| Crystal | Space group | System | Theory | Work function [eV] | lab value |
|---|---|---|---|---|---|
| Sc3Si5 | Fdd2, no. 43 | (101) surface plane, terminated by a half-occupied layer of Si, with 2 Si beneath | r2SCAN | 4.1 | - |
| B2 TiCo | - | (111) surface plane, terminated by a half-occupied layer of Ti, with Co beneath | r2SCAN | 3.4 | - |
| TbPtIn | P-62m, no. 189 | (0001) surface plane, Pt2In3-terminated, with Tb3Pt beneath | r2SCAN | 4.1 | - |
| ordered Hf0.5Zr0.5N | P63/mmc, no. 194 | (10-11) surface plane, terminated by a half-occupied layer of Hf, with Zr beneath | r2SCAN | 3.1 | - |
| Zr5Al4 | P63/mcm, no. 193 | (10-11) surface plane, terminated by a half-occupied layer of ZrAl, with Zr beneath | r2SCAN | 3.9 | - |
| Cu2BeGeTe4 | I-4, no. 82 | (103) surface plane, Cu-terminated, with Te beneath | r2SCAN+rVV10 | 5.4 | - |
| C15 LaNi2 | Fd-3m, no. 227 | (111) surface plane, Ni-terminated, with La beneath | r2SCAN | 3.2 | - |
| Ti6Al2N | P-3m1 | (10-11) surface, ending in half a plane of Ti over 2 Ti | r2SCAN | 3.7 | - |
| Mg2RhPt | Fm-3m | (100) surface, ending in half a plane of RhPt over 2 Mg | r2SCAN | 4.1 | - |
| ordered Sr0.25Ca0.75Mg2 | R3m, no. 160 | (10-11) surface plane, Mg-terminated, with Ca, 3 Mg, Ca, Mg and Ca beneath | r2SCAN | 3.3 | - |
| Hg4CdTeSe4 | I-4m2, no. 119 | (101) surface plane, Hg-terminated, with Se and Cd beneath | r2SCAN+rVV10 | 4.5 | - |
| Co21Ga2B6 | Fm-3m, no. 225 | (111) surface plane, terminated by 7 Co, with Co beneath | r2SCAN | 4.8 | - |
| Ti3GeN | Cmcm, no. 63 | (130) surface plane, Ge-terminated, with 3 Ti beneath | r2SCAN | 4.0 | - |
| MgH4C4O6 | C2/c, no. 15 | (110) surface plane, H-terminated, with O beneath | r2SCAN | 4.9 | - |
| chalcopyrite ZnSnN2 | - | (101) surface plane, terminated by a half-occupied layer of N, with Zn, N and Sn beneath | r2SCAN | 5.8 | ZnSnN2 (Pna21): work function 4.04 eV (film, (001) face, UPS) |
| Pu3Co | Cmcm, no. 63 | (021) surface plane, Pu-terminated, with PuCo beneath | r2SCAN | 2.9 | - |